Calculated properties

Compound	Space group	Case	Functional	Remark	Result	experimental value
MoNb2ZrS8	P3m1, No. 156	-	GFN1-xTB (tight binding)	doubtful: it relaxed to a cell whose proportions differ from the given one's by over 8%	density of states N(E) averaged over approximately EF ± 0.4 eV 0.648 states/eV per atom	-
Pt3Pd3Zn2	Pmmm, No. 47	-	SevenNet-0 (machine-learned potential)	without LO-TO splitting	top zone-centre optical mode 177 cm^-1	-
InIr7	Fm-3m, No. 225	-	PBEsol	-	isotropic shear modulus μ (Hill approximation) 179.1 GPa; Young's modulus E in the Hill approximation 456.4 GPa; c11 516.9 GPa; c12 246.8 GPa; c44 216.3 GPa; VRH Poisson's ratio 0.274	-
Mn6Bi2P	P-62m	no spin	optB88-vdW	doubtful: it includes the strain energy of another functional's geometry	E − EFM (FM-initialized reference) 511.0 meV per Mn atom	-
Cu3FeZr4	P4/mmm, No. 123	-	HSE06	doubtful: the result may have an error that comes from the set-up or the analysis	wavenumber of the lowest-lying optical phonon at the Brillouin zone centre (negative if imaginary) -399.5 cm^-1	-
NbW8	I4/mmm	-	PBEsol	-	average volume per atom 16 Å^3/atom	-
yavapaiite-type SrGeP2O8	C2/m, No. 12	ε_biax = -2.4% in the (001) plane	r²SCAN	-	strong optical absorption onset E_onset at 10 μm⁻¹ 6.761 eV; reflectance (589 nm) 6.698 %; refractive index at a wavelength of 589 nm 1.698; Im(ñ) at 589 nm 0.000; refractive index at a wavelength of 193 nm 1.975; Im(ñ) at 193 nm 0.046	-
Al4GaAs2Sb3	I-4m2, No. 119	ε_biax = -1.5% in the (001) plane	HSE06	-	average volume per atom 26 Å^3/atom	-
TiCdN2	I41/amd, No. 141	-	HSE06	-	calculated band-gap energy 0.8 eV	-
Pd4Ge	P4/nbm, No. 125	at the lattice parameters of Au4Ge	HSEsol	doubtful	density of states N(E) averaged over approximately EF ± 0.2 eV 0.299 states/eV per atom	-
GaInLi2SSe3	P1, No. 1	-	PBEsol	-	average volume per atom 24 Å^3/atom	-
RhRb3O4	I4/mmm, No. 139	uniaxial strain ∥ [100]: -1%	r²SCAN	-	average volume per atom 20 Å^3/atom	-
HfSrN2O8	P-3, No. 147	-	HSE12	-	calculated band-gap energy 6.2 eV	-
Ge3C4	C2/m, No. 12	-	r²SCAN	-	unit-cell parameter a 13.78 angstrom; b lattice parameter 3.144 angstrom; c-axis length 7.818 angstrom; mass per unit volume 5.648 g cm⁻³; nearest-neighbor distance averaged over all atoms 1.731 angstrom; ∠(a, c) of the conventional cell 112.5 °	-
Ni2Pt5	I4/mmm, No. 139	-	PBEsol	-	density of states N(E) averaged over approximately EF ± 0.2 eV 1.727 states/eV per atom; near-EF spin polarization -14.94 %; largest on-site spin moment 0.601 μ_B	-
SiC	P3m1	-	HSE06	-	average volume per atom 11 Å^3/atom	SiC (R3m): volume = 10.33 Å³/atom (diffraction)
CS2 (carbon disulfide)	Pa-3, No. 205	ε_biax = +1.6% in the (001) plane	HSE06+D3	-	average volume per atom 31 Å^3/atom	-
CdMgCa4P2As2	Cm, No. 8	ε_biax = +1% in the (001) plane	PBEsol	-	me* 0.35 m_0	-
Ga3PtY4	Imm2, No. 44	at 0.5 GPa	HSE06	-	average volume per atom 23 Å^3/atom	-
Bi3FeRh4La2	P-4m2, No. 115	-	r²SCAN	not the ground state	average volume per atom 22 Å^3/atom	-
HfFe2SrO6	P-6m2, No. 187	-	PET-OMat-S (machine-learned potential)	-	wavenumber of the lowest-lying optical phonon at the Brillouin zone centre (negative if imaginary) -266.2 cm^-1	-
Ni2Cu2LiLa	P-3m1, No. 164	ε_biax = +2% in the (10-10) plane	HSE06	-	calculated band-gap energy 0.0 eV	-
NbZrTi2O8	P422	-	HSE06	-	calculated band-gap energy 1.5 eV	-
Al6Ge5	R-3c, No. 167	-	LMBJ	-	me* 0.23 m_0	-